{"compound": "Zn3SSeTe", "space_group": "P3m1", "system": "(11-20) plane strained biaxially by -3%", "method": "SevenNet-l3i5 (machine-learned potential)", "mean atomic volume [Å³/atom]": 23.8}
{"compound": "Ni", "space_group": "Im-3m", "measured": "Ni (bcc, Im-3m): saturation moment per atom = 0.52 μB (film under 3.5 nm thick on GaAs(001))", "method": "MS2", "magnetization M [μB per atom]": 0.61}
{"compound": "B2 ZnAu", "measured": "a = 3.15 Å (β' cP2)", "method": "DFT-PBEsol", "density ρ [g/cm^3]": 14.15, "mean nearest-neighbour distance [Å]": 2.714, "cell parameter a [Å]": 3.134, "mean bond length between the Zn site and its 8 nearest neighbours [Å]": 2.714}
{"compound": "Mo2SSe2Te", "space_group": "P3m1", "system": "-0.75% axial strain in the [0001] direction", "method": "GW (G0W0 from PBE)", "theoretical direct band gap [eV]": 1.173}
{"compound": "GaSbAs2", "space_group": "R3m", "system": "at the lattice parameters of GaAlAs2", "method": "DFT-PBEsol", "frequency of the lowest Γ-point optical mode (negative values denote imaginary frequencies) [cm⁻¹]": 38.68}
{"compound": "HfZr2TaSe8", "space_group": "C2/m", "method": "DFT-PBEsol", "remark": "doubtful", "density of states N(E) averaged over approximately E_F ± 0.4 eV [states/eV per atom]": 0.283}
{"compound": "TiFe6Ge6", "space_group": "P6/mmm", "measured": "ordered moment = 1.68 μB (for Fe, 2 K, powder neutron diffraction)", "method": "DFT-PBEsol", "density of states N(E) averaged over approximately E_F ± 0.4 eV [states/eV per atom]": 0.939, "spin polarisation in the vicinity of the Fermi level [%]": -20.77, "maximum local spin moment [μ_B]": 1.767}
{"compound": "PbSnSSe", "space_group": "Amm2", "system": "at a pressure of 6 GPa", "method": "DFT-PBEsol", "mean atomic volume [Å³/atom]": 22.8}
{"compound": "α-yttrium trialuminide", "system": "(0001) plane strained biaxially by -3.6%", "method": "DFT (LDA)", "mean in-plane stress σ_∥ (positive = tensile) [GPa]": -4.256}
{"compound": "GaAl2P2Sb", "space_group": "P3m1", "method": "DFT (LDA)", "cell parameter a [Å]": 3.990, "lattice parameter c [Å]": 9.861, "density ρ [g/cm^3]": 3.754, "mean nearest-neighbour distance [Å]": 2.395}
{"compound": "10H-SiC", "space_group": "P3m1", "measured": "volume = 10.34 Å³/atom (diffraction)", "method": "DFT (r2SCAN)", "mean atomic volume [Å³/atom]": 10.3}
{"compound": "ZnHgSTe", "space_group": "R3m", "method": "DFT-PBE", "heat of formation [eV atom⁻¹]": -0.34}